First-principles data

Ni2Y2O7 [Fd-3m] was studied in r2SCAN+U, where its volume per atom equals 10.7 Å³/atom. Within r2SCAN+rVV10, InBiK2I6 [R3] is found to have a volume per atom of 45.6 Å³/atom. Within DFT-r2SCAN, Ti4Pb2O9F2 [C2/m] is found to have a volume per atom of 12.4 Å³/atom. InZnYSe3 [Cmcm] was studied in r2SCAN+rVV10, where its volume per atom equals 26.1 Å³/atom. WZr3N6 [Cmc2_1] was studied in DFT-r2SCAN, where its volume per atom equals 12.5 Å³/atom. Within r2SCAN+rVV10, Hg3Se2Cl2 [I2_13] is found to have a volume per atom of 26.5 Å³/atom. In the lab, it shows a volume of 26.56 Å³/atom (diffraction). Ga5Sc3O12 [Ia-3d] was studied in DFT-r2SCAN, where its volume per atom equals 10.7 Å³/atom. Within r2SCAN+rVV10, ordered BaTe0.25Se0.5S0.25 [Imma] is found to have a volume per atom of 37.0 Å³/atom.